First-principles data

With HSE06, we obtain for NiZnSi (space group Imma) a V/N of 13.9 Å³ per atom.
With HSE06, we obtain for YTlSSe (space group P6̄m2) a theoretical band gap of 1.86 eV.
Calculations on NaYIn₂Br₆ (space group R3) (+3.6% [0001]/[112̄0] shear strain) with PBEsol (remark: without LO-TO splitting) yield a top zone-centre optical mode of 190 cm^-1.
Calculations on Cu₂NiSiO₄ (space group P2/m) (+1.6% axial strain in the [001] direction) with AM05+U yield a V/N of 9.8 Å³ per atom.
Calculations on ZrSb₂O₆F₂ (space group P3̄m1) with PBEsol yield a theoretical smallest direct gap of 2.349 eV.
Calculations on ordered In₀.₄Ga₀.₆N (space group I4̄m2) with r2SCAN yield a theoretical band gap of 0.81 eV. When In0.4Ga0.6N (alloy, P63mc) is measured, the band gap is 2.05 eV (film, optical transmission).
With vdW-DF3-opt2, we obtain for RhCuAl₂ (space group Fm3̄m) a lowest optical phonon frequency at Γ (imaginary shown as negative) of 131.7 cm^-1.
Calculations on RbTlCuAuI₄ (space group C2) with r2SCAN0 yield a theoretical band gap of 4.57 eV.
Calculations on Cu₂InBS₄ (space group I4̄) with HSE06 yield a V/N of 17.7 Å³ per atom.
Calculations on RuPSe (space group P2₁/c) with r2SCAN yield a V/N of 16.4 Å³ per atom.
With DSH, we obtain for ScAl₂N₃ (space group P6̄m2) (+1.5% axial strain in the [11̄00] direction) a theoretical smallest direct gap of 4.013 eV.
With SevenNet-0 (machine-learned potential), we obtain for KNO₃ (space group R3m) a V/N of 16.4 Å³ per atom. Experimentally, it has a volume of 15.53 Å³/atom (298 K, diffraction).